Computed values

Task: estimate the r2SCAN, at 300 K with vibrations result for scheelite ZrGeO4.
Answer: volume 10.6 Å³ per atom
Experiment gives it a volume of 10.41 Å³/atom (diffraction).

Task: estimate the HSE result for rhombohedral Sn4As3 (R-3m).
Answer: volume 25.6 Å³ per atom
When it is measured, the volume is 24.76 Å³/atom (diffraction).

Task: estimate the optB86b-vdW result for Na2MoO4 (Fd-3m).
Answer: volume 13.5 Å³ per atom
As measured, it has a volume of 13.50 Å³/atom (298 K, diffraction).

Task: estimate the revPBE+D3 result for rock-salt SrS (Fm-3m).
Answer: volume 26.7 Å³ per atom
Measurements on it find a volume of 27.14 Å³/atom (diffraction).

Task: estimate the r²SCAN result for rocksalt BaS (Fm-3m).
Answer: volume 33.5 Å³ per atom
As measured, it has a volume of 32.58 Å³/atom (diffraction).

Task: estimate the MACE-MPA-0 (a learned potential that was trained on PBE), at its own relaxed structure and not DFT's result for antifluorite PbMg2.
Answer: volume 27.5 Å³ per atom
Experimentally, it has a volume of 26.38 Å³/atom (293 K, diffraction).

Q: What does DFT-LDA give for monoclinic CuF2?
A: The volume is 10.8 Å³ per atom.
Experiment gives it a volume of 11.45 Å³/atom (diffraction).

Task: estimate the r²SCAN result for Sn2Ta2O7 (Fd-3m).
Answer: volume 13.7 Å³ per atom
Experimentally, it has a volume of 13.04 Å³/atom (diffraction).